Computed values

* ilmenite-type LiNbO₃, (0001)-plane biaxial strain: -0.5%: r2SCAN meta-GGA (remark: without LO-TO splitting) highest phonon wavenumber at q = 0 (without LO–TO splitting) 794 cm^-1 [experiment: unstrained LiNbO3 (R-3): highest zone-centre phonon = 738 cm⁻¹ (powder, Raman scattering)]
* trigonal GaB₂P₂Sb (P3m1, No. 156): HISS (remark: without LO-TO splitting) highest phonon wavenumber at q = 0 (without LO–TO splitting) 759 cm^-1
* tetragonal In₅P₂As₃ (I-4m2, No. 119): GFN1-xTB (tight binding) (remark: without LO-TO splitting) highest phonon wavenumber at q = 0 (without LO–TO splitting) 341 cm^-1
* monoclinic Sr₂InBiO₆ (C2/m, No. 12): DFT (PBEsol) (remark: without LO-TO splitting) highest phonon wavenumber at q = 0 (without LO–TO splitting) 643 cm^-1
* orthorhombic Zr₃MoSi₂Ge₂ (Pmm2, No. 25): DFT (PBEsol) (remark: without LO-TO splitting) highest phonon wavenumber at q = 0 (without LO–TO splitting) 361 cm^-1
* monoclinic Cu₂InScO₄ (P2/m, No. 10): r2SCAN meta-GGA (remark: without LO-TO splitting) highest phonon wavenumber at q = 0 (without LO–TO splitting) 683 cm^-1
* PbBeZn2S4 (P3m1): LC-ωPBE (remark: without LO-TO splitting) highest phonon wavenumber at q = 0 (without LO–TO splitting) 547 cm^-1
* monoclinic Pb₃SnTe₄ (C2/m, No. 12): DFT (PBEsol) (remark: without LO-TO splitting) highest phonon wavenumber at q = 0 (without LO–TO splitting) 109 cm^-1 [experiment: Sn0.25Pb0.75Te (alloy, Fm-3m): highest zone-centre phonon = 35.7 cm⁻¹ (film, 300 K, infrared reflectivity)]
* rhombohedral GeSc₂STe₃ (R3m, No. 160), (0001)-plane biaxial strain: +0.5%: rVV10 (remark: without LO-TO splitting) highest phonon wavenumber at q = 0 (without LO–TO splitting) 263 cm^-1
* rhombohedral Ge₇Si₃ (R3m, No. 160), biaxially strained by +2.4% in the (11-20) plane, cell otherwise fixed: DFT (PBEsol) (remark: without LO-TO splitting) highest phonon wavenumber at q = 0 (without LO–TO splitting) 434 cm^-1
* cubic SrMg₄Sc (F-43m, No. 216), +0.8% uniaxial deformation along [110]: PET-OMat-S (machine-learned potential) (remark: without LO-TO splitting) highest phonon wavenumber at q = 0 (without LO–TO splitting) 305 cm^-1
* TaCu2In (Fm-3m), +2% biaxial strain in the (110) plane: PET-OMat-S (machine-learned potential) (remark: without LO-TO splitting) highest phonon wavenumber at q = 0 (without LO–TO splitting) 181 cm^-1
* rhombohedral SrCAs₂ (R-3m, No. 166): PET-OMAD-S (machine-learned potential) (remark: without LO-TO splitting) highest phonon wavenumber at q = 0 (without LO–TO splitting) 1093 cm^-1
* Na2Mg2AsSb (P4mm): DFT (PBEsol) (remark: without LO-TO splitting) highest phonon wavenumber at q = 0 (without LO–TO splitting) 292 cm^-1
* tetragonal ZnGeN₂ (I-42d, No. 122), (001)-plane biaxial strain: +1%: DFT (PBEsol) (remark: without LO-TO splitting) highest phonon wavenumber at q = 0 (without LO–TO splitting) 738 cm^-1 [experiment: unstrained ZnGeN2 (Pna21): highest zone-centre phonon = 785.9 cm⁻¹ (single crystal, polarized micro-Raman)]
* rhombohedral LiIrS₂ (R-3m, No. 166): HSE06 hybrid DFT (remark: without LO-TO splitting) highest phonon wavenumber at q = 0 (without LO–TO splitting) 346 cm^-1
* L12 Ni3Fe (Pm-3m), +1.2% biaxial strain in the (001) plane: r2SCAN meta-GGA (remark: without LO-TO splitting) highest phonon wavenumber at q = 0 (without LO–TO splitting) 290 cm^-1
* trigonal WZrS₂Se₂ (P3m1, No. 156), (0001)-plane biaxial strain: -0.8%: GFN1-xTB (tight binding) (remark: doubtful: it relaxed to a cell whose proportions differ from the given one's by over 8%; without LO-TO splitting) highest phonon wavenumber at q = 0 (without LO–TO splitting) 379 cm^-1
* tetragonal Pb₄ZnS₅ (I4, No. 79): MACE-MPA-0 (machine-learned potential) (remark: without LO-TO splitting) highest phonon wavenumber at q = 0 (without LO–TO splitting) 246 cm^-1
* rhombohedral Y₂In₂AlN₅ (R-3m, No. 166): r2SCAN meta-GGA (remark: without LO-TO splitting) highest phonon wavenumber at q = 0 (without LO–TO splitting) 643 cm^-1
* trigonal Hf₂SSe₂Te (P3m1, No. 156), -0.75% uniaxial deformation along [11-20]: r²SCAN+D3(BJ) (remark: without LO-TO splitting) highest phonon wavenumber at q = 0 (without LO–TO splitting) 298 cm^-1
* AlB4P5 (R3m): DFT (PBEsol) (remark: without LO-TO splitting) highest phonon wavenumber at q = 0 (without LO–TO splitting) 782 cm^-1
* rhombohedral Cs₂RbMg₃H₉ (R-3m, No. 166), -1% uniaxial deformation along [11-20]: r2SCAN meta-GGA (remark: without LO-TO splitting) highest phonon wavenumber at q = 0 (without LO–TO splitting) 1266 cm^-1
* YNaOS (R-3m), on the lattice of YAgOS: DFT (PBEsol) (remark: without LO-TO splitting) highest phonon wavenumber at q = 0 (without LO–TO splitting) 527 cm^-1